[rev-vdW-DF2] SiCl4 (C2/c, no. 15), pressure: 3 GPa (remark: without LO-TO splitting): maximum zone-center phonon frequency (no LO-TO splitting) = 620 cm^-1
[HSE] MnIrPtAu (Pmmm), on the lattice of TiIrPtAu (remark: without LO-TO splitting): maximum zone-center phonon frequency (no LO-TO splitting) = 218 cm^-1
[GGA-PBEsol] Cu2CdGeSeTe3 (Cm, no. 8), (001) biaxial strain, ε = -0.75% (remark: without LO-TO splitting): maximum zone-center phonon frequency (no LO-TO splitting) = 235 cm^-1
[GGA-PBEsol] CoNi (Pm-3m) (remark: without LO-TO splitting): maximum zone-center phonon frequency (no LO-TO splitting) = 250 cm^-1
[HSE] MoB2 (P63/mmc, no. 194) (remark: without LO-TO splitting): maximum zone-center phonon frequency (no LO-TO splitting) = 930 cm^-1
[SOGGA] body-centered tetragonal ZnO (remark: without LO-TO splitting): maximum zone-center phonon frequency (no LO-TO splitting) = 573 cm^-1 [experimental value: ZnO (P63mc): highest zone-centre phonon 551.7 cm⁻¹ (single crystal, 10 K, inelastic neutron scattering)]
[HSE] Sc3Pd2Ga3Si (P-62m) (remark: without LO-TO splitting): maximum zone-center phonon frequency (no LO-TO splitting) = 295 cm^-1
[GGA-PBEsol] Zr2Au3 (P4/nmm, no. 129) (remark: without LO-TO splitting): maximum zone-center phonon frequency (no LO-TO splitting) = 220 cm^-1
[DFT-LDA] NaRhSe2 (R-3m, no. 166) (remark: without LO-TO splitting): maximum zone-center phonon frequency (no LO-TO splitting) = 247 cm^-1
[PET-MAD-S 1.6 (machine-learned potential)] Ti3Mo2Pd (P4/mmm) (remark: without LO-TO splitting): maximum zone-center phonon frequency (no LO-TO splitting) = 286 cm^-1
[GGA-PBEsol] BeZn3Se3Te (R3m, no. 160) (remark: without LO-TO splitting): maximum zone-center phonon frequency (no LO-TO splitting) = 481 cm^-1
[r²SCAN] Rh2O3(II)-type Ga2O3, +1% uniaxial strain parallel to [001] (remark: without LO-TO splitting): maximum zone-center phonon frequency (no LO-TO splitting) = 724 cm^-1 [experimental value: Ga2O3 (C2/m): highest zone-centre phonon 767 cm⁻¹ (at room temperature, by Raman scattering, on a single crystal)]
[HSE] FePtSi2 (P4/mmm, no. 123) (remark: without LO-TO splitting): maximum zone-center phonon frequency (no LO-TO splitting) = 284 cm^-1
[HSE] SrCuGe (I41md) (remark: without LO-TO splitting): maximum zone-center phonon frequency (no LO-TO splitting) = 194 cm^-1
[SevenNet-0 (machine-learned potential)] MoGeO2 (R-3m), -3% uniaxial strain along [11-20] (remark: without LO-TO splitting): maximum zone-center phonon frequency (no LO-TO splitting) = 599 cm^-1
[GGA-PBEsol] Nb4Ta3Mo2 (P-3m1) (remark: without LO-TO splitting): maximum zone-center phonon frequency (no LO-TO splitting) = 220 cm^-1